Calculated properties

AgCu2Ni [P-3m1] by SCAN → atomic volume 13 Å^3/atom
PtRe2RuSi2 [Pmn21], biaxial ε∥ = +1.6%, (010) plane by MACE-MPA-0 (machine-learned potential) → atomic volume 14 Å^3/atom
Ba5Co2O10Sb [P1] by PBE+U → atomic volume 17 Å^3/atom
BaO6PbTi2 [P4/mmm], at a pressure of 15 GPa by optB88-vdW → atomic volume 12 Å^3/atom
MgCd2Se3 [P21], -1% uniaxial strain along [010] by DFT-r2SCAN → atomic volume 28 Å^3/atom
NiO [Fm-3m], at a pressure of 20 GPa by DFT-r2SCAN (remark: doubtful) → atomic volume 8 Å^3/atom; vs measured: NiO (Fm-3m) at ambient pressure: volume 9.12 Å³/atom (diffraction)
ordered Tl3Si0.5Ge0.5F7 [Cmmm], biaxial ε∥ = -1.2%, (100) plane by DFT-PBEsol → atomic volume 16 Å^3/atom
Ba2FeMoO6 [P4/mmm] by DFT-PBEsol → atomic volume 13 Å^3/atom; vs measured: Ba2FeMoO6 (Fm-3m): volume 13.13 Å³/atom (diffraction)
ordered Cd0.5Hg0.5S0.5Te0.5 [P3m1], biaxial ε∥ = +2%, (0001) plane by DFT-PBE → atomic volume 32 Å^3/atom
GeS2Sb2Te2 [R3m] by rVV10 → atomic volume 28 Å^3/atom
ordered ScAl0.5Ga0.5O3 [R3] by DFT-PBE → atomic volume 11 Å^3/atom
BiSSbZn [P4/nmm], at a pressure of 3 GPa by DFT-r2SCAN → atomic volume 23 Å^3/atom
GaIn2Se4 [P3m1] by vdW-DF-C09 → atomic volume 28 Å^3/atom
Ge2O8SiW [C2/m] by DFT-r2SCAN → atomic volume 9 Å^3/atom
HfNb2N3 [P4/mmm] by DFT-r2SCAN → atomic volume 11 Å^3/atom
HfPtSe2Te2 [P2/m] by rVV10 → atomic volume 27 Å^3/atom
spinel MgO4Rh2 by DFT-PBEsol → atomic volume 11 Å^3/atom; vs measured: volume 11.08 Å³/atom (diffraction)
Sb2S3 [R-3m], +1% biaxial strain in the (0001) plane by PBE+D3(BJ) → atomic volume 24 Å^3/atom; vs measured: unstrained Sb2S3 (Pnma): volume 24.38 Å³/atom (293 K, diffraction)
HfGe2SiO8 [Pm], -1.6% biaxial strain in the (001) plane by DFT-PBEsol → atomic volume 10 Å^3/atom
BaSrZr2O6 [Amm2] by DFT-PBEsol → atomic volume 14 Å^3/atom
ordered HgSe0.5Te0.5 [P-4m2], uniaxially strained by -4.5% along [001] by Stillinger-Weber (force field) → atomic volume 31 Å^3/atom
ordered NbAs0.75P0.25 [C2], biaxial ε∥ = +1.6%, (010) plane by DFT-PBEsol → atomic volume 17 Å^3/atom
Br2F2PbSn [P4mm] by DFT (LDA) → atomic volume 20 Å^3/atom
ReTe4W [P-6m2], at a pressure of 3 GPa by rev-vdW-DF2 → atomic volume 24 Å^3/atom
wurtzite GaSb [P63mc] by DFT-r2SCAN → atomic volume 29 Å^3/atom
ordered PtSi0.25Ge0.75 [Pm], biaxial ε∥ = +0.5%, (100) plane by PET-MAD-S 1.6 (machine-learned potential) → atomic volume 16 Å^3/atom
OSr [P4/nmm] by PBE+D3(BJ) → atomic volume 17 Å^3/atom; vs measured: OSr (Fm-3m): volume 17.19 Å³/atom (298 K, diffraction)
Hf3N6TiZr2 [C2/m], uniaxially strained by +1.2% along [001] by DFT-PBEsol → atomic volume 11 Å^3/atom
Cl2F3Li5 [R-3m] by PET-OMAD-S+D3(BJ) (machine-learned potential) → atomic volume 11 Å^3/atom
Co5Ru [P2/m], uniaxially strained by +0.5% along [010] by DFT-PBE → atomic volume 11 Å^3/atom
CGe3 [P3m1] by r2SCAN+rVV10 → atomic volume 17 Å^3/atom
2H beta-CCuNS by PET-MAD-S 1.6 (machine-learned potential) → atomic volume 17 Å^3/atom; vs measured: CCuNS (Pbca): volume 16.53 Å³/atom (diffraction)